S2SnZn [P4mm] by DFT-LDA → calculated energy band gap 0.0 eV
marcasite-type P2Ru [Pnnm], +2% axial strain in the [100] direction by HSE06@PBE → calculated energy band gap 0.8 eV; vs lab value: unstrained P2Ru (Pnnm): optical gap 0.8 eV (300 K, direct)
MoO5W [Amm2], lattice parameters set to HfWO5 values by GGA-PBE → calculated energy band gap 0.0 eV
Ge2SSe [Pm], +3% biaxial strain in the (001) plane by HSE06@PBE → calculated energy band gap 1.7 eV; vs lab value: unstrained Ge2SSe (alloy, Pnma): band gap 1.28 eV (optical absorption)
Br3P3Rb4 [Cm], lattice parameters set to K4P3Br3 values by HSE06@PBE → calculated energy band gap 2.6 eV
GaInN2 [P3m1], (0001) plane strained biaxially by +4.5% by HSE06@PBE → calculated energy band gap 1.1 eV; vs lab value: In0.5Ga0.5N (alloy, wurtzite, P63mc): band gap 1.75 eV (film, 295 K, optical absorption)
HfSi4Ti [F222] by GGA-PBEsol → calculated energy band gap 0.0 eV
CaOsS3 [I4/mcm] by TPSS → calculated energy band gap 0.0 eV
Mo3NbS4Se4 [Pm] by vdW-DF-cx → calculated energy band gap 0.0 eV
γ-CdH2O2 by GW (G₀W₀@PBE) → calculated energy band gap 3.3 eV; vs lab value: CdH2O2 (P-3m1): band gap 4.45 eV (nanostructure, 40 nm, optical absorption)
La2O8SbTa [Cm], (010) plane strained biaxially by +1% by HSE06+D3(BJ) → calculated energy band gap 4.8 eV
Cs2F6GaNa [Fm-3m] by WC → calculated energy band gap 6.1 eV